Calculations on ordered In₀.₅Ga₀.₅P₀.₅As₀.₅ [P4̄m2] with TASK yield a theoretical smallest direct gap of 1.275 eV.

Calculations on ordered Ge₀.₅Sn₂.₅N₄ [Pm] with HSE yield a theoretical smallest direct gap of 1.321 eV.

Calculations on Mg₂CaAs₂ [P3̄m1] with HSE06@PBE yield a theoretical smallest direct gap of 2.404 eV.

Calculations on Si3N4 [Fd-3m] (on the lattice of Ge3N4) with LAK yield a theoretical smallest direct gap of 3.750 eV. When unstrained Si3N4 (γ, spinel, Fd-3m) is measured, the band gap is 5.05 eV.

With r²SCAN, we obtain for a 2D sheet of ordered W₀.₂₅Mo₀.₇₅O₃ (+1% in-plane biaxial strain) a theoretical smallest direct gap of 2.958 eV.

With PBE0, we obtain for TiSiC₂ [R3m] a theoretical smallest direct gap of 2.949 eV.

With GW (G₀W₀@PBE), we obtain for ordered Cd₀.₅Zn₀.₅Se [P3m1] (6 GPa) a theoretical smallest direct gap of 1.858 eV. In the lab, Cd0.5Zn0.5Se (alloy, F-43m) at ambient pressure shows a band gap of 2.1 eV (experimental value quoted from Adachi's 2009 compilation).

Calculations on Ge3Si [R3m] with GGA-PBE yield a theoretical smallest direct gap of 0.206 eV.

Calculations on LiAgSb₂F₁₂ [R3̄m] (7.5 GPa) with GGA-PBE yield a theoretical smallest direct gap of 1.426 eV.

Calculations on a sheet of MoS2 with MS2 yield a theoretical smallest direct gap of 1.706 eV.

With HSE, we obtain for B2AlAsSb2 [P3m1] a theoretical smallest direct gap of 2.029 eV.

With GW (G₀W₀@PBE), we obtain for GaAl3O6 [R3] a theoretical smallest direct gap of 7.026 eV. Measurements on GaAl3O6 (alloy, R-3c) find a band gap of 7.88 eV (film, XPS energy-loss onset).

With GGA-PBEsol, we obtain for GeBiSbTe₄ [Cm] a theoretical smallest direct gap of 0.300 eV. Experiment gives GeBiSbTe4 (trigonal, R-3m) a band gap of 0.2 eV.

Calculations on MoNa₂Se₄ [P6̄2m] with AM05 (remark: doubtful: the gap is so narrow that the bands may be crossed or inverted) yield a theoretical smallest direct gap of 0.126 eV.

Calculations on ordered Si₀.₅Sn₀.₅O₂ [Cmmm] with GGA-PBE yield a theoretical smallest direct gap of 1.501 eV.

Calculations on Ta₂AuLiO₆ [R3] with GGA-PBE yield a theoretical smallest direct gap of 1.848 eV.

With HSEsol, we obtain for AlGaInAs₃ [P3m1] a theoretical smallest direct gap of 0.953 eV.

Calculations on lithium tetrafluoroaluminate [P4̄3m] with HSE06@PBE yield a theoretical smallest direct gap of 9.669 eV.

Calculations on lanthanum yttrium oxide [P3m1] (5 GPa) with r²SCAN yield a theoretical smallest direct gap of 4.944 eV.

Calculations on beta-quartz silicon dioxide with PBE+D3(BJ) yield a theoretical smallest direct gap of 5.714 eV. When SiO2 (P42/mnm) is measured, the optical gap is 8.75 eV (single crystal, 290 K, optical absorption threshold).

With HSE, we obtain for zircon-type ScPO4 [I41/amd] (-0.5% biaxial strain in the (001) plane) a theoretical smallest direct gap of 7.100 eV.

Calculations on ordered Ga₀.₇₅Al₀.₂₅N [P4̄3m] ([111] axis strained uniaxially by -1%) with GGA-PBEsol yield a theoretical smallest direct gap of 2.302 eV. When Ga0.75Al0.25N (alloy, P63mc) is measured, the band gap is 3.95 eV (film, 106 nm, 300 K, spectroscopic ellipsometry).

Calculations on ordered In₀.₅Ga₀.₂₅Al₀.₂₅N [P3m1] (under biaxial strain of +1% in the (112̄0) plane) with HSE06@PBE yield a theoretical smallest direct gap of 1.397 eV.

With PBE+D3(BJ), we obtain for ordered In₀.₅Al₀.₅N [P6̄m2] a theoretical smallest direct gap of 1.374 eV. As measured, In0.5Al0.5N (alloy, wurtzite, P63mc) has an optical gap of 2.56 eV (film, sputtered on sapphire, degenerate n-type 10^20-10^21 cm-3, Burstein-Moss shifted).